* Ga5BN4Sb2 (space group P3m1): PET-OMAD-S (machine-learned potential) lowest Γ-point phonon frequency excluding acoustic modes (imaginary reported as negative) 26.10 cm⁻¹
* Fe3Mn (space group P-6m2): MEAM (force field) energy per atom referenced to the Cmmm structure 19.95 meV atom⁻¹
* ordered AlP0.25As0.75 (space group P3m1): LDA (remark: doubtful: it includes the strain energy of another functional's geometry) E_f -0.48 eV atom⁻¹
* ilmenite-type magnesium metagermanate (space group R-3), 1.5 GPa: PBE computed direct gap Eg,dir 4.206 eV [lab value: MgGeO3 (Pbca) at ambient pressure: optical gap = 5.68 eV (polycrystal, 295 K, diffuse reflectance)]
* Ag8S (space group Immm): PBEsol E_f 0.19 eV atom⁻¹
* RuCoNiSi6 (space group P3m1), +3% biaxial strain in the (0001) plane: PBE average DOS within approximately ±0.2 eV of the Fermi level 0.375 states/eV per atom
* PtSi (space group Pmmn), at 8 GPa: r2SCAN average DOS within approximately ±0.2 eV of the Fermi level 0.112 states/eV per atom
* AlGa2In3P6 (space group C2): AM05 harmonic mean of the directional hole effective masses 0.202 m0
* Ta2WHfSi4 (space group Pm): PBE ⟨dNN⟩ (Ta site, 7-fold coordination) 2.666 angstrom
* ReW3S8 (space group P-6m2), 0.5 GPa: PBE+D3(BJ) average DOS within approximately ±0.4 eV of the Fermi level 0.244 states/eV per atom, electron spin polarization in an energy window around EF 12.38 %
* TaTiC2 (space group P63mc): PBEsol average DOS within approximately ±0.2 eV of the Fermi level 0.442 states/eV per atom
* ordered Sc0.75Al0.25N (space group R-3m): r2SCAN harmonic mean of the directional hole effective masses 0.419 m0, Voigt–Reuss–Hill shear modulus 158.7 GPa, E_Hill 385.1 GPa, elastic stiffness c11 449.9 GPa, elastic stiffness c12 126.0 GPa
* Al4NiRhIr2 (space group P4mm): SevenNet-0 (machine-learned potential) volume per atom 13.2 A^3/atom
* CsCl-type CsAu (space group Pm-3m): PBE volume per atom 41.8 A^3/atom [lab value: volume = 38.60 Å³/atom (293 K, diffraction)]
* Al2Ga3As4Sb (space group R3m), ε_biax = -0.8% in the (0001) plane: PBEsol strain perpendicular to the (0001) plane 0.401 %
* V2Ti4HfN7 (space group R3m), ε_biax = -1.5% in the (0001) plane: PBEsol strain perpendicular to the (0001) plane 1.244 %
* Sb2RuAlO6 (space group C2/m), at 12 GPa: MS2 (remark: doubtful) highest spin magnetic moment among all atomic sites 0.681 Bohr magnetons
* cubic CsSnBr3 (space group Pm-3m): r2SCAN electron effective mass 0.13 m0
* HfNb2TiO8 (space group Cmm2): PBEsol lattice constant a 6.731 angstrom, lattice constant b 6.737 angstrom, c-axis length 6.126 angstrom, density ρ 6.458 g/cm³, mean nearest-neighbor separation 2.013 angstrom, shortest center-to-vertex distance in the Hf coordination polyhedron 2.069 angstrom
* Al3In3P4As2 (space group Cm), (010) biaxial strain, ε∥ = +1.6%, ε⊥ = 0: PBEsol harmonic mean of the directional hole effective masses 0.220 m0, strain-induced change in total energy 6.168 meV atom⁻¹, mean in-plane stress σ∥ (positive = tensile) 2.562 GPa
* MoTiN2 (space group P-3m1), constrained to the ZrMoN2 lattice: RPBE mean magnitude of the group velocity on the Fermi surface 3.138 10⁵ m/s
* AlBNSb (space group P-6m2): rVV10 (remark: doubtful: it relaxed to a cell whose proportions differ from the given one's by over 8%) computed energy band gap 0.00 eV
* hexagonal lanthanum sesquioxide: PBE static dielectric constant 30.5 [lab value: static permittivity = 30 (approximate value)]
* BaKI3 (space group R-3): PET-OMat-S+D3(BJ) (machine-learned potential) θD^el 72.66 K
* Ga3InN3Sb (space group P3m1), ε_biax = -1.6% in the (0001) plane: rVV10 computed energy band gap 0.00 eV
* Fe2Co3Au3 (space group P-4m2): PBE density ρ 13.15 g/cm³, mean nearest-neighbor separation 2.622 angstrom, lattice constant a 3.815 angstrom, c-axis length 7.627 angstrom, ⟨dNN⟩ (Au site, 12-fold coordination) 2.719 angstrom
* MoWS3Se, nanosheet, +0.8% in-plane uniaxial strain perpendicular to the shortest lattice vector: r2SCAN harmonic mean of the directional hole effective masses 2.469 m0, strain-induced change in total energy 0.708 meV atom⁻¹, uniaxial stress (tension positive) 1.033 N/m
* Al2NP (space group P-6m2): PBE+D3(BJ) lowest Γ-point phonon frequency excluding acoustic modes (imaginary reported as negative) -308.2 cm⁻¹
* spinel magnesium thioaluminate, ε_biax = -0.5% in the (001) plane: MACE-MPA-0 (machine-learned potential) volume per atom 19.1 A^3/atom [lab value: unstrained MgAl2S4 (Pnma): volume = 19.10 Å³/atom (diffraction)]
* SnZr2WSe8 (space group Pm), 4 GPa: LDA average DOS within approximately ±0.4 eV of the Fermi level 0.344 states/eV per atom
* ordered Ta0.5Nb0.5P (space group Imm2): r2SCAN volume per atom 15.9 A^3/atom
* ordered Sn0.5Ge0.25Si0.25 (space group R3m): GFN1-xTB (tight binding) Voigt–Reuss–Hill shear modulus 14.17 GPa, E_Hill 38.78 GPa, elastic stiffness c11 63.39 GPa, elastic stiffness c12 43.65 GPa, elastic stiffness c13 34.51 GPa, elastic stiffness c33 93.99 GPa